{"formula": "Ta2O5", "sg": "Cmmm", "xc": "PBE", "average volume per atom [Å^3/atom]": 14.1, "measured": "Ta2O5 (Pmmm): volume = 12.73 Å³/atom (diffraction)"}
{"formula": "ScGa₂AlS₆", "sg": "R3, no. 146", "xc": "SevenNet-l3i5+D3(BJ) (machine-learned potential)", "average volume per atom [Å^3/atom]": 18.4}